{"formula": "In2NiO4", "sg": "Imma", "xc": "MACE-MPA-0 (machine-learned potential)", "remark": "without LO-TO splitting", "top optical phonon [cm⁻¹]": 614}
{"formula": "SnTi3", "sg": "Pm-3m", "case": "+2.25% [110]/[001] shear strain", "xc": "AM05", "remark": "doubtful", "mean Fermi velocity [10⁵ m/s]": 1.894}
{"formula": "Lu2TiNbO7", "sg": "Cmcm", "xc": "EV93", "remark": "doubtful", "hole mass (harmonic mean over directions) [m_e]": 3.774}
{"formula": "Ba4Zn6TlSiSn8", "sg": "I-42m", "xc": "r²SCAN", "remark": "doubtful: the k-mesh, or the interpolation on it, may be too coarse", "lattice constant a [Å]": 6.947, "lattice constant c [Å]": 22.05}
{"formula": "PbGe7", "sg": "P-4m2", "xc": "GGA-PBEsol", "density of states within about 0.2 eV of the Fermi level [states/eV per atom]": 0.087, "shear modulus (Hill average) [GPa]": 34.12, "Young's modulus (Hill average) [GPa]": 85.88, "elastic constant C11 [GPa]": 108.2, "elastic constant C12 [GPa]": 29.55, "elastic constant C13 [GPa]": 41.30}
{"formula": "BiHgBaNa", "sg": "F-43m", "xc": "PET-OMAD-S (machine-learned potential)", "shear modulus (Hill average) [GPa]": 11.74, "Young's modulus (Hill average) [GPa]": 30.63, "elastic constant C11 [GPa]": 45.35, "elastic constant C12 [GPa]": 16.48, "elastic constant C44 [GPa]": 10.22, "Poisson's ratio (Hill average)": 0.304}
{"formula": "ordered Mo1.5W1.5Si", "sg": "R32", "case": "under biaxial strain of +2% in the (0001) plane", "xc": "HSE", "volume [Å³ per atom]": 14.9}
{"formula": "Ba2MgSeO6", "sg": "Fm-3m", "xc": "vdW-DF-cx", "remark": "doubtful: it includes the strain energy of another functional's geometry", "energy of formation [eV per atom]": -2.32}
{"formula": "CuCrNb4B4", "sg": "P4/m", "xc": "MACE-MPA-0 (machine-learned potential)", "elastic constant C44 [GPa]": 186.2, "Poisson's ratio (Hill average)": 0.284, "longitudinal speed of sound in a polycrystal [km/s]": 7.720, "transverse speed of sound in a polycrystal [km/s]": 4.240, "elastic Debye temperature [K]": 623.7}
{"formula": "NdRbO2", "sg": "R-3m", "xc": "OFR2", "net moment [μB per atom]": 0.75}
{"formula": "CuRuCaSi2", "sg": "C2", "xc": "r²SCAN+SOC", "remark": "doubtful: it includes the strain energy of another functional's geometry", "energy relative to the I-4m2 order [meV/atom]": -37.87}
{"formula": "Zn6Au2CoTa3", "sg": "Cmmm", "xc": "GGA-PBEsol", "remark": "not the ground state", "longitudinal speed of sound in a polycrystal [km/s]": 4.280, "transverse speed of sound in a polycrystal [km/s]": 2.127, "elastic Debye temperature [K]": 289.4}
{"formula": "Ni3In", "sg": "Pm-3m", "case": "+5.4% shear strain between [110] and [001]", "xc": "rVV10", "calculated band gap [eV]": 0.00, "lab value": "unstrained Ni3In (P63/mmc): band gap 0 eV (a metal, no gap)"}
{"formula": "C4H12Si", "sg": "Pnma", "case": "8 GPa", "xc": "r²SCAN+D4", "hole mass (harmonic mean over directions) [m_e]": 1.292}
{"formula": "C4F6", "sg": "R-3m", "xc": "HSE06+D3(BJ)", "remark": "doubtful: it includes the strain energy of another functional's geometry", "energy of formation [eV per atom]": -1.14}
{"formula": "In4Te2SeS", "sg": "R3m", "case": "under biaxial strain of +2.25% in the (0001) plane", "xc": "PET-OMat-S+D3(BJ) (machine-learned potential)", "volume [Å³ per atom]": 32.1}
{"formula": "C8H5ClN4", "sg": "P-1", "case": "3 GPa", "xc": "LDA", "hole mass (harmonic mean over directions) [m_e]": 2.091}
{"formula": "Al3Ir2Mn", "sg": "P4/mmm", "case": "under biaxial strain of -3.6% in the (110) plane", "xc": "optB86b-vdW", "density of states within about 0.2 eV of the Fermi level [states/eV per atom]": 0.432, "spin polarisation near the Fermi level [%]": -67.32, "largest spin moment on one atom [μB]": 1.387}
{"formula": "N", "sg": "Pa-3", "xc": "vdW-DF2", "volume [Å³ per atom]": 18.1}
{"formula": "C29H23OP", "sg": "Cc", "xc": "rVV10", "lattice constant a [Å]": 15.61, "lattice constant b [Å]": 9.664, "lattice constant c [Å]": 15.04, "density [g/cm³]": 1.285, "mean distance to the nearest neighbour [Å]": 1.150, "β of the conventional cell [°]": 107.6, "lab value": "a = 15.88, b = 9.954, c = 15.133 Å (single crystal, 273 K, single-crystal X-ray diffraction, on the paper's own axes)"}
{"formula": "MoWNbTa", "sg": "F-43m", "xc": "LDA", "density of states within about 0.2 eV of the Fermi level [states/eV per atom]": 0.566, "mean Fermi velocity [10⁵ m/s]": 8.316}
{"formula": "C6H10N2O4", "sg": "Ibam", "case": "1.5 GPa", "xc": "CHGNet 0.3.0+D3(BJ) (machine-learned potential)", "remark": "without LO-TO splitting", "top optical phonon [cm⁻¹]": 3075}
{"formula": "AlY4Sb5", "sg": "I4/m", "xc": "r²SCAN", "lattice constant a [Å]": 9.693, "lattice constant c [Å]": 6.172, "density [g/cm³]": 5.679, "mean distance to the nearest neighbour [Å]": 2.985}
{"formula": "AlAg2PbSe4", "sg": "I222", "xc": "GGA-PBEsol", "volume [Å³ per atom]": 23.5}